Formula, Space group, Case, Theory, Remark, Result, measured
HfSi5C5Sn, P3m1, -, rev-vdW-DF2, doubtful, mean density of states in a window of roughly ±0.4 eV centred on E_F 0.171 states/eV per atom, -
Ta3Hf3BC5, Cm, (001) in-plane biaxial strain of +1.6%, vdW-DF-cx, -, mean density of states in a window of roughly ±0.4 eV centred on E_F 0.271 states/eV per atom, -
Sr3Co2Se5Cl2, I4/mmm, -, PBE, -, mean density of states in a window of roughly ±0.4 eV centred on E_F 0.585 states/eV per atom, -
AlB2N3, P3m1, -, r2SCAN, doubtful, mean density of states in a window of roughly ±0.4 eV centred on E_F 0.169 states/eV per atom, -
TaNbC, P3m1, P3m1 order with 50% unlike pairs, PBE, -, mean density of states in a window of roughly ±0.4 eV centred on E_F 0.361 states/eV per atom, -
ordered W0.5Mo0.5N, Cc, (001) in-plane biaxial strain of -2%, r2SCAN, -, mean density of states in a window of roughly ±0.4 eV centred on E_F 0.363 states/eV per atom; average of the two in-plane principal stresses (tension taken as positive) -11.83 GPa, -
Nb2ZrPb3O9, P4mm, uniaxial [001] strain of +0.8%, PBEsol, -, "mean density of states in a window of roughly ±0.4 eV centred on E_F 0.290 states/eV per atom; energy relative to the unstrained structure 0.568 meV/atom; uniaxial stress (+ tensile, − compressive) 1.730 GPa", -
La2C3, I-43d, -1.5% uniaxial strain along [111], LDA, "doubtful: the cells may differ in a second way, such as a distortion that only some of them made, so their differences needn't come from the stated change", mean density of states in a window of roughly ±0.4 eV centred on E_F 0.587 states/eV per atom, -
niobium diantimonide, C2/m, -, rSCAN, -, mean density of states in a window of roughly ±0.4 eV centred on E_F 0.214 states/eV per atom, -
W5TiN6, P-31m, -, rev-vdW-DF2, -, mean density of states in a window of roughly ±0.4 eV centred on E_F 0.440 states/eV per atom, -
NbTi2MoS8, P-6m2, "+1.6% uniaxial strain along [11-20], other dimensions held", PBE+D3(BJ), -, "mean density of states in a window of roughly ±0.4 eV centred on E_F 0.412 states/eV per atom; energy relative to the unstrained structure 2.263 meV/atom; uniaxial stress (+ tensile, − compressive) 2.734 GPa", -
Hf5NbCN5, P3m1, at 16 GPa, optB86b-vdW, -, mean density of states in a window of roughly ±0.4 eV centred on E_F 0.286 states/eV per atom, -
ordered PtGe0.375Si0.625, Pm, (001) in-plane biaxial strain of -1%, rSCAN, -, mean density of states in a window of roughly ±0.4 eV centred on E_F 0.257 states/eV per atom, -
Co2Pd3CrO6, C2/m, (001) in-plane biaxial strain of +0.75%, PBEsol, -, mean density of states in a window of roughly ±0.4 eV centred on E_F 0.366 states/eV per atom; spin polarisation of the electronic states near the Fermi level 16.43 %; largest atomic spin magnetic moment 2.176 μ_B; energy relative to the unstrained structure 1.220 meV/atom; average of the two in-plane principal stresses (tension taken as positive) 2.457 GPa, -
GeBiSbTe4, C2/m, (010) in-plane biaxial strain of -0.5%, LDA, "doubtful: the average over energy may be far from the value at the Fermi level itself, and can even change the other way", mean density of states in a window of roughly ±0.4 eV centred on E_F 0.440 states/eV per atom, -
Ta5Zr2HfSi4, Cmm2, -, r2SCAN, -, mean density of states in a window of roughly ±0.4 eV centred on E_F 0.528 states/eV per atom, -
Co3Sn2S2, R-3m, spins ferromagnetic, PBE+D2, -, mean density of states in a window of roughly ±0.4 eV centred on E_F 0.532 states/eV per atom; spin polarisation of the electronic states near the Fermi level 17.36 %; largest atomic spin magnetic moment 0.308 μ_B, "Co3Sn2S2 (rhombohedral shandite, R-3m): ordered moment = 0.3 μB (for Co, earlier transport measurements as cited)"
Ni2Pt, I4/mmm, -, LDA, -, mean density of states in a window of roughly ±0.4 eV centred on E_F 1.560 states/eV per atom; spin polarisation of the electronic states near the Fermi level -40.04 %; largest atomic spin magnetic moment 0.579 μ_B, -
CoFeSi4, R-3m, -, r2SCAN, -, mean density of states in a window of roughly ±0.4 eV centred on E_F 0.532 states/eV per atom, -
Ta2Hf3Si, P63/mmc, -, PBEsol, -, mean density of states in a window of roughly ±0.4 eV centred on E_F 0.815 states/eV per atom, -
Nb2Ti5N7, C2/m, "ordering with C2/m symmetry, 33% of pairs unlike", MS2, -, mean density of states in a window of roughly ±0.4 eV centred on E_F 0.410 states/eV per atom, -
GeSi6C7, R3m, -, LDA, -, mean density of states in a window of roughly ±0.4 eV centred on E_F 0.205 states/eV per atom, -
VMnO4, Cmcm, -, LDA, -, mean density of states in a window of roughly ±0.4 eV centred on E_F 0.425 states/eV per atom; spin polarisation of the electronic states near the Fermi level -72.43 %; largest atomic spin magnetic moment 1.934 μ_B, -
Nb3Mo3CN5, P4mm, constrained to the Ta3Nb3CN5 lattice, PBEsol, -, mean density of states in a window of roughly ±0.4 eV centred on E_F 0.468 states/eV per atom, -
AlPt2O4, Fd-3m, constrained to the Ni2AlO4 lattice, LDA, -, mean density of states in a window of roughly ±0.4 eV centred on E_F 0.784 states/eV per atom, -
HfZrMo2O8, C222, -, r2SCAN, -, mean density of states in a window of roughly ±0.4 eV centred on E_F 0.258 states/eV per atom; spin polarisation of the electronic states near the Fermi level 92.21 %; largest atomic spin magnetic moment 1.157 μ_B, -
Ti6ZrN7, C2/m, "under biaxial strain of +1.5% in the (001) plane, other dimensions fixed", PBE, -, mean density of states in a window of roughly ±0.4 eV centred on E_F 0.423 states/eV per atom, -
NiCo3Si4, P2_1, "under biaxial strain of +4.5% in the (100) plane, other dimensions fixed", PBE+rVV10L, "doubtful: the average over energy may be far from the value at the Fermi level itself, and can even change the other way", mean density of states in a window of roughly ±0.4 eV centred on E_F 0.430 states/eV per atom, -
Pd7Se2, P2_1/c, (010) in-plane biaxial strain of -3.6%, r2SCAN, -, mean density of states in a window of roughly ±0.4 eV centred on E_F 0.556 states/eV per atom; energy relative to the unstrained structure 18.41 meV/atom; average of the two in-plane principal stresses (tension taken as positive) -5.106 GPa, -
MnFePd2, Pmmm, -, PBEsol, -, mean density of states in a window of roughly ±0.4 eV centred on E_F 0.737 states/eV per atom; largest atomic spin magnetic moment 3.547 μ_B, -
Ni2CoGeSi2, Pm, (001) in-plane biaxial strain of +3%, LAK, -, mean density of states in a window of roughly ±0.4 eV centred on E_F 0.289 states/eV per atom; energy relative to the unstrained structure 13.80 meV/atom; average of the two in-plane principal stresses (tension taken as positive) 5.967 GPa, -
CuCoTe4, P2_1/c, (001) in-plane biaxial strain of +1.5%, PW91, -, mean density of states in a window of roughly ±0.4 eV centred on E_F 0.461 states/eV per atom; energy relative to the unstrained structure 4.120 meV/atom; average of the two in-plane principal stresses (tension taken as positive) 1.869 GPa, -